Calculations on cubic Rh7Al in Fm-3m ((001) biaxial strain, ε = -2.25%) with PET-MAD-S 1.6 (machine-learned potential) yield a volume of 13.3 Å³/atom.
Calculations on cubic Sr2ZrNbO6 in Fm-3m with r²SCAN yield a volume of 13.7 Å³/atom.
With HSE, we obtain for CaAgTeF in P4/nmm (-0.5% uniaxial strain along [001]) a volume of 21.0 Å³/atom.
Calculations on monoclinic Lu6P3As2Bi in C2/m with GGA-PBEsol yield a volume of 22.2 Å³/atom.
With GGA-PBEsol, we obtain for orthorhombic CoTiO3 in Pnma a volume of 9.7 Å³/atom. In experiments on CoTiO3 (R-3), the volume is 10.31 Å³/atom (diffraction).
With BEEF-vdW, we obtain for trigonal NbMo2CrN4 in P3m1 (P3m1-type order, 9% pairs of dissimilar atoms) a volume of 9.9 Å³/atom.
With r2SCAN+D3(BJ), we obtain for Hf2Pt2S3Se5 in P3m1 (+1% uniaxial strain along [1-100]) a volume of 22.5 Å³/atom.
With PET-MAD-S 1.6 (machine-learned potential), we obtain for Pd4Cu3Ge in I4/mmm a volume of 13.5 Å³/atom.
Calculations on tetragonal Ti2Fe2Ir2AlGa in P-4m2 with GGA-PBEsol yield a volume of 13.0 Å³/atom.
Calculations on hexagonal Tb2O3 with r²SCAN yield a volume of 14.0 Å³/atom. In the lab, Tb2O3 (C2/m) shows a volume of 14.19 Å³/atom (diffraction).
Calculations on MoRu2 in C2/m (+3% uniaxial strain along [100]) with GGA-PBEsol yield a volume of 14.2 Å³/atom.
With SevenNet-l3i5 (machine-learned potential), we obtain for rhombohedral Sc2SiS in R-3m a volume of 18.9 Å³/atom.
Calculations on W3MoS8 in Imm2 (at 8 GPa) with r2SCAN+D3(BJ) yield a volume of 16.2 Å³/atom.
With MACE-MPA-0 (machine-learned potential), we obtain for orthorhombic HgGaF5 in Immm a volume of 15.4 Å³/atom.
Calculations on AuAgBr5 in C2/m with rev-vdW-DF2 yield a volume of 31.7 Å³/atom.
Calculations on trigonal Ru3Co4Sn2 in P-3m1 with GGA-PBEsol (remark: not the ground state) yield a volume of 13.5 Å³/atom.